PET-OMAD-S (machine-learned potential) gives LiTiRhPb (F-43m) a formation enthalpy of -0.41 eV/atom.
SevenNet-0 (machine-learned potential) predicts that hcp gold has a V/N of 18.2 Å³ per atom. Experiment gives it a volume of 17.77 Å³/atom (diffraction).